DFT results

compound; symmetry; case; functional; remark; result; experiment
SiO2; Cc; +1.5% shear strain between [010] and [001]; HLE17; doubtful; directionally averaged hole effective mass (harmonic mean) 2.728 m_e; -
ZrMo2O8; P-3m1; -; r2SCAN+D3(BJ); -; E_form -2.57 eV atom⁻¹; -
Ba2CdAs2; Ibam; -; HSE06 hybrid DFT; -; computed band gap 1.32 eV; -
Au2 In1 Mg1; Fm-3m, no. 225; -; PET-OMat-S (machine-learned potential); -; bulk modulus 82 GPa; -
Au2 Ca1; P6/mmm, no. 191; -; HSE12s; -; DOS near EF (about ±0.2 eV) 0.273 states/eV per atom; -
Al2 As1 In4 P3 Sb2; R3, no. 146; -2.25% biaxial strain in the (10-10) plane, other dimensions held; GW (G0W0 from r2SCAN); -; computed band gap 0.64 eV; -
C4 Cs1 Cu2 K1; P4/mmm, no. 123; +1.5% biaxial strain in the (001) plane, other dimensions held; optB88-vdW; -; computed band gap 2.04 eV; -
Ca2IrInO6; C2/m; on the lattice of Sr2IrInO6; DFT (PBEsol); -; "mean distance to the closest neighbouring atom 2.091 Å; ⟨d⟩ from the Ca site to its 5 NNs 2.409 Å"; -
Be2 Cd2 S1 Se4 Zn1; Cm, no. 8; P1 order with 50% unlike pairs; PBEsol0; -; computed band gap 3.17 eV; -
H6 K1 Mn1 Na1; F-43m, no. 216; -; MACE-MPA-0 (machine-learned potential); -; mean atomic volume 13.5 Å3/atom; -
Pt5 W1; P4/mmm, no. 123; at 15 GPa; DFT (PBEsol); -; computed band gap 0.00 eV; -
Rb3NiH6; Fm-3m; -; DFT (PBEsol); doubtful; "Poisson's ratio from the Hill-averaged bulk and shear moduli 0.276; polycrystalline P-wave velocity 3.195 km s⁻¹; polycrystalline shear wave velocity 1.778 km s⁻¹; θD^el 235.5 K"; -
O6 Pt3 Re1; Cmmm, no. 65; -; r2SCAN+rVV10; -; E_form -0.60 eV atom⁻¹; -
Ba2 Cl1 K1 O6; R-3m, no. 166; -; DFT (PBEsol); -; εs 14.2; -
Cd1 Mo1 Ta2; P4/mmm, no. 123; -; r2SCAN meta-GGA; -; "ρ_calc 13.20 g cm⁻³; mean distance to the closest neighbouring atom 2.807 Å; cell length a 3.294 Å; c-axis length 6.613 Å; ⟨d⟩ from the Ta site to its 9 NNs 2.869 Å"; -
I1 Lu1 O1; P4/nmm, no. 129; -; r2SCAN+D3(BJ); -; bulk modulus 38 GPa; -
Co2 Cu3 Ni2; Imm2, no. 44; -; HSE06 hybrid DFT; -; "DOS near EF (about ±0.2 eV) 0.344 states/eV per atom; DOS spin polarization near EF -34.65 %; largest local spin magnetic moment μ_spin 2.207 μB"; -
FeIr4Al3; P4/mmm; -; HSE06 hybrid DFT; -; "DOS near EF (about ±0.2 eV) 0.170 states/eV per atom; DOS spin polarization near EF 28.81 %; Voigt–Reuss–Hill shear modulus 118.0 GPa; Young's modulus (Voigt–Reuss–Hill average) 306.4 GPa; C11 430.2 GPa; C12 143.7 GPa"; -
Li1 Lu1 Ni1 Si1; F-43m, no. 216; -; r2SCAN meta-GGA; -; "directionally averaged hole effective mass (harmonic mean) 0.318 m_e; Voigt–Reuss–Hill shear modulus 62.66 GPa; Young's modulus (Voigt–Reuss–Hill average) 158.1 GPa; C11 192.1 GPa; C12 69.55 GPa"; -
BaCuGe2; R-3m; -; optB88-vdW; doubtful: it includes the strain energy of another functional's geometry; E_form -0.38 eV atom⁻¹; -
Zn2Ge2PAs3; P1; -; r2SCAN meta-GGA; -; mean atomic volume 22.0 Å3/atom; -
ε-Ti2N; P4_2/mnm, no. 136; +2.4% biaxial strain in the (100) plane; r2SCAN+D3(BJ); -; mean atomic volume 12.4 Å3/atom; unstrained Ti2N (P42/mnm): volume 12.37 Å³/atom (diffraction)
IrAg2CuAl4; P3m1; -; DFT-LDA; -; DOS near EF (about ±0.2 eV) 0.223 states/eV per atom; -
Al1 Ga4 In1 O12 Sc2; C2, no. 5; +2% uniaxial strain along [100], other dimensions held; HSE06 hybrid DFT; -; computed band gap 4.38 eV; -